{"compound": "lithium peroxide", "space_group": "P42/mnm", "system": "under 10 GPa", "method": "HSE", "computed band gap [eV]": 5.73, "measured": "LiO (P63/mmc) at ambient pressure: optical gap 3.0 eV (powder, 295 K, UV/Vis diffuse reflectance)"}
{"compound": "AgAl3", "space_group": "P2/c", "method": "OFR2", "computed band gap [eV]": 0.00}
{"compound": "Sc4Bi2AsTe", "space_group": "Cmmm", "method": "optB88-vdW", "computed band gap [eV]": 0.00}
{"compound": "CaRuPtSi2", "space_group": "I-4m2", "method": "GGA-PBEsol", "computed band gap [eV]": 0.00}
{"compound": "Re4S4Te3Se", "space_group": "R3m", "method": "HISS", "computed band gap [eV]": 0.68}
{"compound": "GaGeSi6", "space_group": "R3", "method": "HSEsol+SOC", "computed band gap [eV]": 0.00}
{"compound": "BP", "space_group": "R-3m", "method": "GGA-PBEsol", "computed band gap [eV]": 0.66, "measured": "BP (zinc blende, F-43m): band gap 2.0 eV"}
{"compound": "Hf2MoFe", "space_group": "Fm-3m", "method": "HSE", "computed band gap [eV]": 0.00}
{"compound": "CsNa2P", "space_group": "R-3m", "system": "on the lattice of CsNa2As", "method": "HSE", "computed band gap [eV]": 0.79}
{"compound": "RbAgPtF6", "space_group": "P312", "method": "GGA-PBEsol", "computed band gap [eV]": 2.27}
{"compound": "Ag2Cu2Al7In", "space_group": "Fmm2", "method": "HSE", "computed band gap [eV]": 0.00}
{"compound": "NbMo5", "space_group": "Cmmm", "method": "r²SCAN+rVV10", "computed band gap [eV]": 0.00}
{"compound": "RbSrH2F", "space_group": "P4/mmm", "method": "CAM-B3LYP", "computed band gap [eV]": 6.81}
{"compound": "BaSrMgTe3", "space_group": "Cmcm", "method": "r²SCAN", "computed band gap [eV]": 2.08}
{"compound": "BaYZn4", "space_group": "C2/m", "method": "DFT-LDA", "computed band gap [eV]": 0.00}
{"compound": "GaAl2N3", "space_group": "P-3m1", "system": "under 4 GPa", "method": "HSE", "computed band gap [eV]": 4.44, "measured": "GaAl2N3 (alloy, P63mc): band gap 4.87 eV (film, optical transmittance and reflectance)"}
{"compound": "RaPbSO6", "space_group": "P312", "method": "HSE", "computed band gap [eV]": 2.99}
{"compound": "Cs2Bi2O5", "space_group": "P1", "system": "-2.25% uniaxial strain along [100]", "method": "HSE", "computed band gap [eV]": 2.44}
{"compound": "ordered Sn0.6Ge0.2Si0.2", "space_group": "R3m", "system": "sheared by +5.4% between the [1-100] and [0001] axes", "method": "HISS", "computed band gap [eV]": 0.23}
{"compound": "ZnCd3S3Se", "space_group": "P3m1", "system": "under 1 GPa", "method": "HSE", "computed band gap [eV]": 1.75}
{"compound": "Cu4As", "space_group": "I4/m", "system": "uniaxially strained by +2.4% along [110], zero transverse strain", "method": "HSE", "computed band gap [eV]": 0.00}
{"compound": "Ca2Mn2Ge2C", "space_group": "C2/m", "method": "HSE", "computed band gap [eV]": 0.00}
{"compound": "SrPdGe3", "space_group": "I4mm", "system": "under 5 GPa", "method": "r²SCAN", "computed band gap [eV]": 0.00, "measured": "SrPdGe3 (BaNiSn3 type, I4mm) at ambient pressure: band gap 0 eV (a metal, no gap)"}
{"compound": "PdNiTe4", "space_group": "P2/m", "system": "sheared by +6.75% between the [001] and [010] axes", "method": "r²SCAN+D3(BJ)", "computed band gap [eV]": 0.00}